DFT results

| Compound | Symmetry | Case | lab value | Functional | Result |
|---|---|---|---|---|---|
| KGe3NbO9 | P-6c2 | compare: mixture | - | PBE | DFT-PBE atomic volume 16.08 Å^3/atom; ΔE$_f$ (PBE) -1.958 eV/atom |
| LaIr3B2 | P6/mmm | compare: mixture | volume = 13.82 Å³/atom (diffraction) | PBE | DFT-PBE atomic volume 14.06 Å^3/atom; ΔE$_f$ (PBE) -0.633 eV/atom |
| palmierite-type Nb$_2$Ba$_3$O$_8$ | R$\bar{3}$m, no. 166 | compare: mixture | volume = 17.29 Å³/atom (diffraction) | PBE | DFT-PBE atomic volume 17.88 Å^3/atom; ΔE$_f$ (PBE) -2.919 eV/atom |
| orthorhombic Mn$_3$Cs$_2$Te$_4$ | Ibam, no. 72 | compare: mixture | volume = 35.18 Å³/atom (108 K, diffraction) | PBE | DFT-PBE atomic volume 35.41 Å^3/atom; ΔE$_f$ (PBE) -0.589 eV/atom; maximum atomic magnetic moment (PBE) 4.08 μ_B |